Simulation summary

When hexagonal diamond Si is calculated with LDA, the effective mass of electrons is 0.26 m_e. Experiment gives Si (Fd-3m) an electron mass of 0.26 mₑ (a conductivity mass).
When ordered Hf<sub>0.25</sub>Ti<sub>0.75</sub>Si (space group P2<sub>1</sub>/m) (30% unlike-species pairs, P21/m ordering) is calculated with MS2 (remark: doubtful: it includes the strain energy of another functional's geometry), the enthalpy of formation is -0.7 eV per atom.
We ran PBE on epsilon-FeSi (space group P213) and found that its V/N is 11 Å^3/atom.
When InTaO<sub>4</sub> (space group Cmmm) ((100) in-plane biaxial strain of +2%) is calculated with PBE0@PBE, the calculated min. direct gap is 4.984 eV.